Formula, Symmetry, System, Method, Remark, Result, experiment
Se, Pm-3m, -, DFT (LDA), -, density of states within about 0.2 eV of the Fermi level 0.488 states/eV per atom; mean Fermi velocity 16.11 10⁵ m/s, -
ordered Sn0.5Ge0.25Si0.25, Pmm2, +1.5% biaxial strain in the (001) plane, DFT-PBEsol, -, "energy relative to the unstrained cell 3.187 meV/atom; mean in-plane stress, positive in tension 1.293 GPa", -
GaAs, -, -, DFT (LDA), without LO-TO splitting, highest zone-center phonon 272 cm-1, highest zone-centre phonon = 267.5 cm⁻¹ (zone-centre TO phonon)
LiRhAl2, Fm-3m, -, DFT-PBE, -, density of states within about 0.2 eV of the Fermi level 0.375 states/eV per atom; mean Fermi velocity 8.147 10⁵ m/s, -
ordered CuTe0.5Se0.5, P-6m2, -, revPBE, -, volume 20.1 Å³/atom, -
Co6PdNi, Pm, -4.5% biaxial strain in the (001) plane, LAK, -, density of states within about 0.2 eV of the Fermi level 0.706 states/eV per atom; spin polarisation near the Fermi level -68.83 %; largest spin moment on one atom 1.975 μB, -
SiC, P3m1, -, TPSS, -, calculated smallest direct gap 2.814 eV, "SiC (cubic, F-43m): smallest direct gap = 6.0 eV (300 K)"
ScSrC4, C2/m, -, PET-OMat-S (machine-learned potential), -, bulk modulus 80 GPa, -
MoSeTe, -, isolated sheet, HSE03, "doubtful: the step to a band edge, which was taken from another method's bands, may not hold here", calculated smallest direct gap 0.397 eV, -
Lu2ZnS4, Fd-3m, -, MACE-MPA-0 (machine-learned potential), -, formation energy -1.70 eV/atom, -
Co2CaSrO4, I4/mmm, -, DFT-PBE, -, calculated band gap 0.00 eV, -
AlGaInAs3, Cm, -, DFT-PBEsol, -, hole mass (harmonic mean over directions) 0.093 m_e, -
ordered In0.75Al0.25N, P3m1, -, DFT-r2SCAN, -, transverse speed of sound in a polycrystal 3.220 km/s; elastic Debye temperature 442.4 K, -
Ga4TeSeS2, P3m1, -, PET-OMAD-S+D3(BJ) (machine-learned potential), -, lowest optical phonon at the zone centre (negative if imaginary) 24.56 cm⁻¹, -
AlNb3C2, P6_3/mmc, -, DFT-PBE, doubtful: it includes the strain energy of another functional's geometry, formation energy -0.62 eV/atom, -
AlGa4P4As, Imm2, +0.8% biaxial strain in the (001) plane, GFN1-xTB (tight binding), -, "energy relative to the unstrained cell 0.873 meV/atom; mean in-plane stress, positive in tension 0.774 GPa", -